Compound, Space group, Case, Theory, Remark, Result, lab value
CuW9, #65, -, PET-OMat-S (machine-learned potential), without LO-TO splitting, top zone-centre optical mode 220 cm-1, -
Pt2VS2Se4, #156, FM spin arrangement, r2SCAN+D3(BJ), -, density of states within about 0.4 eV of the Fermi energy 0.326 states/eV per atom; spin polarization near EF 67.39 %; maximum local spin moment 1.549 Bohr magnetons, -
K4Au2PBi, #38, uniaxially strained by +2% along [100], DFT-HSE06, -, calculated VBM–CBM gap 1.55 eV, -
Pt3Zr, #139, -, MS2, -, cell volume per atom 16.0 A^3/atom, Pt3Zr (Pm-3m): volume 15.88 Å³/atom (diffraction)
Al3In3N3P2As, P1, on the lattice of Al3Ga3N3P2As, DFT-HSE06, -, "calculated direct gap Eg,dir 0.574 eV", -
Al2Y6O, #225, -, DFT-PBEsol, -, density of states within about 0.2 eV of the Fermi energy 0.772 states/eV per atom, -
ordered AlTe0.5Se0.5, #187, -, HSE06+D3, -, "calculated direct gap Eg,dir 2.119 eV", -
CdInTlGeTe4, #23, lattice parameters set to TlInCdGeSe4 values, DFT-r2SCAN, -, density of states within about 0.2 eV of the Fermi energy 0.108 states/eV per atom, -